DFT results

DD-r2SCANH+SOC gives Y2InBiO7 in Ama2 a calculated band gap of 3.6 eV.
HSE06 predicts that TiNiRu$_{5}$ in P4/mmm has a calculated band gap of 0.0 eV.
r2SCAN+SOC predicts that Be$_{3}$CdS$_{3}$Se in R3m has a calculated band gap of 1.2 eV.
HISS predicts that W2Mo2SSe7 in P3m1 has a calculated band gap of 0.9 eV.
r2SCAN0 predicts that Cd3HgS3Se in Amm2 has a calculated band gap of 2.2 eV.
PBEsol predicts that TmBi$_{2}$O$_{4}$Br in P4/mmm (under biaxial strain of +0.75% in the (001) plane) has a calculated band gap of 0.0 eV.
PBE0 gives SrCaAl2Si2O8F2 in C2 (-2.25% biaxial strain in the (010) plane) a calculated band gap of 8.1 eV.
SOGGA gives Cd3Cu in Pmm2 (on the lattice of Ag3Cu) a calculated band gap of 0.0 eV.
HSE06 predicts that PdTe5 in P2/m (+5.4% shear strain between [100] and [010]) has a calculated band gap of 0.0 eV.
r2SCAN gives Ge$_{4}$C in R3m a calculated band gap of 0.0 eV.
LDA gives GeSe$_{2}$O$_{6}$ in P2$_{1}$/c (under biaxial strain of +0.5% in the (100) plane) a calculated band gap of 3.9 eV. When unstrained GeSe2O6 (P21/c) is measured, the band gap is 5.27 eV (powder, optical diffuse reflectance).
HSE06 predicts that CuAgCdSiTe$_{4}$ in I-4 has a calculated band gap of 1.2 eV.
AM05 gives Ca$_{2}$O$_{2}$Cl$_{3}$ in C2/m (uniaxial strain ε = -2% along [100]) a calculated band gap of 0.0 eV.
vdW-DF3-opt2 predicts that ordered In$_{0.2}$Al$_{0.8}$P in R3m ((0001) in-plane biaxial strain of +1%, no out-of-plane cell relaxation) has a calculated band gap of 1.2 eV.
HSE06 predicts that NbCoCuAl in F-43m has a calculated band gap of 0.5 eV.
HISS predicts that ordered CaSn$_{0.5}$Si$_{0.5}$As$_{2}$ in I-4 has a calculated band gap of 2.0 eV.